First-principles data

Ca4 Cd1 Se5 (R3m) by r2SCAN => magnetization M 0.00 μB per atom
kravtsovite (PdAg2S) by r2SCAN => rms electron velocity at the Fermi level 5.56 10⁵ m/s, plasma energy along the a direction 1.20 eV, b-axis plasma frequency 1.68 eV, ωp (E ∥ c) 3.10 eV
Cr3Si-type Nb3Sb by the Boltzmann equation for a metal (on r2SCAN's electron-phonon coupling, with PBEsol's spin-orbit correction) => electron mean free path λ (300 K) 5.0 nm, phonon contribution to the electrical resistivity at 300 K 74.01 uOhm cm, line resistivity at 8 nm linewidth and 300 K (square cross-section, r2SCAN with any spin-orbit coupling correction) 103.7 uOhm cm, electron transport relaxation time τtr at 300 K (Drude model, r2SCAN, incl. any SOC correction) 12.7 fs, maximum-to-minimum directional resistivity ratio from r2SCAN with any spin-orbit coupling correction 1.00, minimum over directions of the phonon-limited resistivity ρ at 300 K (r2SCAN, with SOC correction if any) 74.01 uOhm cm [experimental value: resistivity 70 μΩ cm (single crystal, 295 K, spot-welded leads)]
Be2 Cu1 (Fddd) by r2SCAN => rms electron velocity at the Fermi level 11.03 10⁵ m/s
Cu1 Hf1 Rb1 Se3 (Cmcm) by r2SCAN => bulk modulus K 38 GPa
Gd1 K1 Te2 (R-3m) by Boltzmann equation in r2SCAN (remark: without scattering by spins) => max/min LTC anisotropy at 300 K (DFT-r2SCAN + BTE) 2.12, lowest principal lattice thermal conductivity at 300 K from the phonon Boltzmann equation with r2SCAN force constants 1.60 W/mK, average κL at 300 K (BTE, r2SCAN) 2.78 W/mK, average lattice thermal conductivity at 300 K for a grain size of 50 nm (r2SCAN) 2 W/mK
Mn5Si3-type Y5Si3 by r2SCAN => magnetization M 0.00 μB per atom
N3 Re1 Sr1 (C2/c) by Meep, on r2SCAN+rVV10 with the gap of HSE06 => flat-lens zone efficiency at λ = 633 nm 67.6 %
O6 Os2 Rb1 (Fd-3m) by r2SCAN => −ε′/ε″ (633 nm) 0.83, optical reflectivity at a wavelength of 633 nm 52 %, CIELAB a* − b* 23.2
calcium zirconium borate (R-3) by r2SCAN => bulk modulus K 123 GPa
Ga4 Ge1 Sb2 Se1 (I-42m) by r2SCAN+rVV10 => phononic thermal conductivity κph parallel to the crystallographic a axis at 300 K from the BTE at the r2SCAN level 10.08 W/mK, κ_lat,b (300 K, BTE, r2SCAN) 10.08 W/mK, r2SCAN BTE lattice thermal conductivity along c at 300 K 9.41 W/mK, r2SCAN BTE mean free path Λ50 at 50% thermal conductivity accumulation at 300 K 100.2 nm, directionally averaged lattice thermal conductivity κl at 300 K for a monoisotopic composition (Peierls–Boltzmann equation, r2SCAN) 10.03 W/mK, fractional four-phonon contribution to the inverse lifetime of heat-carrying phonons at 300 K from Boltzmann transport theory at the r2SCAN level 11.2 %
calcium magnesium dioxide (R-3m) by r2SCAN => bulk modulus K 136 GPa
Ge1 Nb4 Ni1 (P4/mcc), (102) face, NM calculation by r2SCAN => surface energy σ 2.46 J/m²
Hf6Zr3N (Cmc21), (010) surface by r2SCAN => surface energy σ 1.99 J/m²
As4 Ga2 Mg1 Pb1 (I-42m), (103) face by r2SCAN+rVV10 => surface energy σ 0.72 J/m²
Ge1 O5 Sr3 (P4/ncc), (100) face by r2SCAN => surface energy σ 1.00 J/m²
B1 Pd5 (P21/c), (12-1) face by r2SCAN => surface energy σ 1.69 J/m²
O9 Sr2 V3 (Cc) by r2SCAN+U => shear elastic modulus 40 GPa, modulus of elasticity in tension 104 GPa
Ca1 Ge1 Pt3 (P4/nmm) by r2SCAN+rVV10, from the Fermi surface => average plasma frequency 3.11 eV
langasite-type barium niobium gallium silicate by r2SCAN => calculated VBM–CBM gap 4.09 eV
Sr2CaWO6 (P21/c), (100) surface by r2SCAN+rVV10 => surface energy σ 1.45 J/m²
Ge2 Li1 Te3 (Pnma) by r2SCAN+rVV10 => density 5.55 g/cc, formation energy with respect to competing phases 45 meV per atom, cohesion energy 3.18 eV atom⁻¹, density of states at the Fermi level 0.20 per eV per atom
rhombohedral K2Sn2O3 by r2SCAN, harmonic => minimum optical phonon frequency at q = 0 (r2SCAN, imaginary given as negative) -47 cm^-1, r2SCAN maximum zone-center phonon frequency without the nonanalytic correction 720 cm^-1, minimum r2SCAN phonon frequency at cell-doubling zone-boundary points (negative if imaginary) -48 cm^-1, softest unstable phonon frequency calculated with the r2SCAN functional (negative, or 0 if there is none) -48 cm^-1, upper limit of the r2SCAN phonon spectrum 756 cm^-1
tetragonal lanthanum carbide (I4/mmm) by r2SCAN => magnetization M 0.00 μB per atom
In3 Mg2 Y1 (Cmmm) by anisotropic Eliashberg theory in r2SCAN => anisotropic Migdal–Eliashberg critical temperature Tc (r²SCAN, SOC-corrected where applicable) 0.0 K
Ba2 O16 Zr7 (R-3), (11-26) face by r2SCAN => surface energy σ 1.10 J/m²
alpha-BaZn2As2 (Pnma) by harmonic phonons in HSE06 (as a correction to r2SCAN's) => average vibrational frequency calculated with the HSE06 hybrid functional 131 cm^-1, HSE06 zero-point energy 24.4 meV per atom, minimum phonon frequency over cell-doubling q-points from HSE06 (negative values denote imaginary frequencies) 32 cm^-1, maximum phonon frequency (HSE06) 229 cm^-1, per-axis RMS thermal displacement of Zn atoms at 0 K from HSE06 0.04772 Å
Mg8 N6 Zn1 (P63/mcm) by perturbation theory (r2SCAN) => ε_inf specified in the AMSET settings 5.2
As1 Gd1 Te1 (Pnma) by r2SCAN => volume per atom 26.0 Å³ per atom [experimental value: volume 25.32 Å³/atom (153 K, diffraction)]
Al8 Pd4 Sr1 (I4/mmm) by r2SCAN with the coupling to phonons => linear specific heat coefficient γel (r2SCAN, incl. any SOC correction) 9.21 mJ/(mol K²)
galaxite (manganese(II) aluminate) by r2SCAN => density 4.17 g/cc, formation energy with respect to competing phases -24 meV per atom, cohesion energy 6.04 eV atom⁻¹ [experimental value: density 4.03 g/cm³ (galaxite, given as specific gravity)]
CdSn2Sb2 (R-3m) by r2SCAN+rVV10, from the optical spectrum => plasma frequency ωp of the free electrons 5.99 eV